GdAgAl3 (space group No. 107) by DFT (PBEsol) => magnetic moment 1.41 μB/atom
rhombohedral perovskite potassium niobate, initial structure: R3m by vdW-DF-C09 (remark: doubtful: it includes the strain energy of another functional's geometry) => formation energy -2.85 eV/atom [measured: KNbO3 (orthorhombic perovskite, Amm2): formation enthalpy = -2.769 eV/atom (powder, 298 K, oxide melt solution calorimetry with thermochemical cycle)]
Ga3As2Sb (space group No. 10) by r2SCAN meta-GGA => volume 20.5 Å³/atom
KYCuO3 (space group No. 44) by r2SCAN meta-GGA => volume 13.3 Å³/atom
AuAlTe2 (space group No. 166) by DFT (PBE) => formation energy -0.16 eV/atom
Hg6ZnSeTe6 (space group No. 160) by Stillinger-Weber (force field) => volume 32.0 Å³/atom
In2GaN3 (space group No. 139), fixed Sc2GaN3 cell by PET-OMat-S (machine-learned potential) => C44 129.6 GPa, Hill-averaged Poisson ratio 0.291, polycrystalline longitudinal elastic wave velocity v_l 6.963 km s⁻¹, shear sound speed (polycrystalline) 3.780 km s⁻¹, Debye characteristic temperature from elastic data 563.4 K
ordered Hg0.5Zn0.5Te (space group No. 115), -4.5% strain along [001], no Poisson relaxation by HSE06@PBE => calculated minimum direct band gap 0.974 eV